When SiGe (#166) (-0.5% (0001) biaxial strain) is calculated with PBE0@PBE, the calculated band gap Eg is 1.53 eV. When Si0.5Ge0.5 (alloy, amorphous) is measured, the optical gap is 1.45 eV (film, hydrogenated a-Si,Ge:H, about 50 at.% Ge, glow discharge, Tauc plot).
We ran optB88-vdW on Ba2ZrTiO6 (Fm-3m) and found that its calculated band gap Eg is 2.34 eV. As measured, Ba2ZrTiO6 (alloy, Pm-3m) has a band gap of 3.3 eV (diffuse reflectance).
When Zn₂LaTaN₄ (#119) is calculated with DFT-PBEsol, the calculated band gap Eg is 0.00 eV.
We ran HSE06@PBE on MgZnAsF (#156) and found that its calculated band gap Eg is 1.40 eV.
We ran HSE03 on ZnCr₂O₄ (#227) (collinear AFM, moments changing sign from one (001) plane to the next) and found that its calculated band gap Eg is 4.05 eV.
When AgCu5Sn2 (Pm) (+1% biaxial strain in the (001) plane) is calculated with DFT (LDA), the calculated band gap Eg is 0.00 eV.
We ran DFT-PBE on InGaP2 (P3m1) and found that its calculated band gap Eg is 0.64 eV. Measurements on Ga0.5In0.5P (alloy, F-43m) find a band gap of 1.9 eV (298 K, direct, disordered, lattice-matched to GaAs, spectroscopic ellipsometry).
When Si3P4 (P63/m) (at 1 GPa) is calculated with HSE06+D3(BJ), the calculated band gap Eg is 0.63 eV.
When GeSi₂O₆ (#5) (uniaxially strained by +2.4% along [100]) is calculated with DFT-PBE, the calculated band gap Eg is 4.50 eV.
We ran DFT (LDA) on Ti₈CN₃ (#21) ((001) plane strained biaxially by +3.6%, remaining dimensions unchanged) and found that its calculated band gap Eg is 0.00 eV.
When Sn₂PtS₅Se (#156) (uniaxially strained by -1% along [0001]) is calculated with HSE06@PBE (remark: doubtful: the step to a band edge, which was taken from another method's bands, may not hold here), the calculated band gap Eg is 1.00 eV.
When YScSi₂O₇ (#5) (+0.8% (100) biaxial strain) is calculated with HSEsol, the calculated band gap Eg is 6.69 eV.